First-principles data

Within GGA-PBEsol, PbCs₂F₂Cl₂ (space group I4/mmm) is found to have an average volume per atom of 29.1 Å³ per atom. Within GGA-PBEsol, magnesium tungsten oxide (space group I4₁/a) is found to have an average volume per atom of 10.8 Å³ per atom. As measured, MgWO4 (P2/c) has a volume of 10.98 Å³/atom (diffraction). Within r²SCAN, AgLaMgSi₂ (space group I-4m2) is found to have an average volume per atom of 20.4 Å³ per atom. Cs2PtF6 (space group Fm-3m) was studied in r²SCAN, where its average volume per atom equals 20.3 Å³ per atom. Within GGA-PBEsol, Zr₄CN₃ (space group P-3m1) is found to have an average volume per atom of 12.0 Å³ per atom. Within HSE, Cu₂NiCo₄ (space group C2/m) (remark: doubtful) is found to have an average volume per atom of 12.1 Å³ per atom. HfNi2Te3 (space group C2/m) was studied in PET-OMat-S (machine-learned potential), where its average volume per atom equals 23.3 Å³ per atom. Pt₄Pd₄Fe (space group C2/m) was studied in EAM (force field), where its average volume per atom equals 14.3 Å³ per atom.